Computed values

Q: What does GGA-PBEsol give for tetragonal Ga3ZnNi4La2 (P-4m2, no. 115) (+2.4% uniaxial strain along [110], other dimensions held)?
A: The density of states within about 0.2 eV of the Fermi level is 0.792 states/eV per atom and the uniaxial stress, positive in tension is 2.550 GPa.

Task: estimate the r2SCAN meta-GGA result for triclinic SrSbVO5 (P-1, no. 2).
Answer: mean electron mass 2.51 m_e

Task: estimate the mBJ result for InGaAl2BAs5 (Cm).
Answer: mean electron mass 0.40 m_e

Q: What does HSE06 hybrid DFT give for trigonal Sc3As2Te (P-3m1, no. 164) (remark: doubtful: it includes the strain energy of another functional's geometry)?
A: The energy of formation is -1.6 eV/atom.

Task: estimate the GGA-PBEsol result for monoclinic GaAgMgSe3 (Cm, no. 8).
Answer: lowest optical phonon at the zone centre (negative if imaginary) 31.57 cm⁻¹

Task: estimate the GGA-PBEsol result for tetragonal MgFeHf2 (P4/mmm, no. 123).
Answer: energy of formation -0.1 eV/atom

Q: What does PET-OMat-S (machine-learned potential) give for monoclinic Ni5Te8 (C2/m, no. 12)?
A: The bulk modulus is 64 GPa.

Task: estimate the r2SCAN+D3(BJ) result for trigonal Ga7InSe7S (P3m1, no. 156) (+1% biaxial strain in the (0001) plane).
Answer: lattice constant a 3.800 Å, lattice constant c 32.04 Å, density 4.922 g/cm³, mean distance to the nearest neighbour 2.465 Å, shortest distance from In to its first shell of neighbours 2.594 Å and longest distance from In to its first shell of neighbours 2.608 Å

Task: estimate the TASK result for rhombohedral RuLaBa2O6 (R-3, no. 148) (+1.6% uniaxial strain along [1-100], other dimensions held).
Answer: net moment 0.3 μB/atom

Task: estimate the OFR2 result for monoclinic V2W2S5Te3 (Pm, no. 6) (-0.75% biaxial strain in the (100) plane).
Answer: density of states within about 0.4 eV of the Fermi level 0.537 states/eV per atom

Q: What does r2SCAN meta-GGA give for GaIn3AlN5 (Imm2)?
A: The longitudinal speed of sound in a polycrystal is 6.446 km/s, the transverse speed of sound in a polycrystal is 3.424 km/s and the elastic Debye temperature is 477.8 K.

Task: estimate the HSE06 hybrid DFT result for trigonal Nb2Hf3Se9Te (P3m1, no. 156).
Answer: density of states within about 0.4 eV of the Fermi level 0.275 states/eV per atom

Task: estimate the r2SCAN meta-GGA result for tetragonal Al3CuCo (I4mm, no. 107) (remark: doubtful: a missing or small moment may come from starting with too little spin, or none).
Answer: volume 13 Å³/atom

Q: What does PET-OMAD-S (machine-learned potential) give for orthorhombic NbKS3 (Amm2, no. 38)?
A: The volume is 23 Å³/atom.

Q: What does PET-MAD-S 1.6 (machine-learned potential) give for orthorhombic BiNa2K (Pmmn, no. 59)?
A: The energy of formation is -0.5 eV/atom.

Task: estimate the r2SCAN meta-GGA result for orthorhombic TiSSe (I2_12_12_1, no. 24) (+2% uniaxial strain along [010]).
Answer: mean electron mass 1.25 m_e

Q: What does r2SCAN meta-GGA give for tetragonal Ga2Pd2U (I4/mmm, no. 139)?
A: The energy of formation is -0.6 eV/atom.

Q: What does GGA-PBEsol give for CoPd4Ni2Ag (P4mm) (on the lattice of CoPd4Ni2Cu)?
A: The density of states within about 0.2 eV of the Fermi level is 1.146 states/eV per atom, the spin polarisation near the Fermi level is -66.89 % and the largest spin moment on one atom is 1.959 μB.

Task: estimate the r2SCAN meta-GGA result for AlGa4NP4 (R3m) (-3% biaxial strain in the (0001) plane).
Answer: computed band gap 0.4 eV

Q: What does r2SCAN meta-GGA give for tetragonal Fe3RuTi4 (I4/mmm, no. 139) (remark: doubtful: the average over energy may be far from the value at the Fermi level itself, and can even change the other way)?
A: The density of states within about 0.4 eV of the Fermi level is 0.304 states/eV per atom.

Task: estimate the DFT-LDA result for monoclinic C6Cl2N2S4 (P2_1/c, no. 14).
Answer: computed band gap 0.7 eV

Task: estimate the r2SCAN meta-GGA result for 4H-Si (P63/mmc).
Answer: density 2.320 g/cm³, mean distance to the nearest neighbour 2.352 Å, lattice constant a 3.838 Å, lattice constant c 12.61 Å and mean distance from the Si site to its 4 nearest neighbours 2.355 Å
Experiment gives it a = 3.837, c = 12.586 Å (4-layer polytype, synchrotron X-ray diffraction). Experiment gives Si (Fd-3m) a density of 2.3 g/cm³ (298 K, rounded value).

Q: What does r2SCAN meta-GGA give for monoclinic FeSc4SeS2 (P2/m, no. 10)?
A: The density of states within about 0.2 eV of the Fermi level is 0.160 states/eV per atom, the shear modulus (Hill average) is 55.63 GPa, the Young's modulus (Hill average) is 137.5 GPa, the Poisson's ratio (Hill average) is 0.236, the longitudinal speed of sound in a polycrystal is 6.201 km/s and the transverse speed of sound in a polycrystal is 3.646 km/s.

Q: What does GGA-PBEsol give for V5MnFe4 (P4/mmm)?
A: The density of states within about 0.2 eV of the Fermi level is 1.192 states/eV per atom, the spin polarisation near the Fermi level is 57.02 % and the largest spin moment on one atom is 0.951 μB.

Q: What does r2SCAN meta-GGA give for Ga2Al4P5As (P3m1) (-4.5% biaxial strain in the (0001) plane, other dimensions held)?
A: The computed band gap is 1.1 eV.

Q: What does r2SCAN meta-GGA give for Ba2MgF6 (I4/mmm)?
A: The volume is 15 Å³/atom.

Task: estimate the SCAN result for SrMg2Ir4Si4 (I-42m) (-3% uniaxial strain along [100], other dimensions held).
Answer: computed band gap 0.0 eV

Task: estimate the HSE06 hybrid DFT result for triclinic In4Al8Fe9 (P1, no. 1) (+2.25% biaxial strain in the (100) plane).
Answer: computed band gap 0.0 eV

Task: estimate the GGA-PBEsol result for corundum-type In2O3 (R-3c) (remark: doubtful).
Answer: hole mass (harmonic mean over directions) 1.622 m_e

Q: What does r2SCAN meta-GGA give for MgLiCuSnSTe3 (P1)?
A: The median energy of the optical transitions is 4.153 eV.

Task: estimate the rev-vdW-DF2 result for CuSe2Br6 (P-1) (at 1 GPa).
Answer: volume 28 Å³/atom

Task: estimate the PET-OMat-S (machine-learned potential) result for tetragonal CoTeO (P4/nmm, no. 129) (remark: doubtful: it relaxed to a cell whose proportions differ from the given one's by over 8%).
Answer: elastic constant C44 6.83 GPa, highest zone-centre vibration of the computed cell 469.0 cm⁻¹ and Poisson's ratio (Hill average) 0.297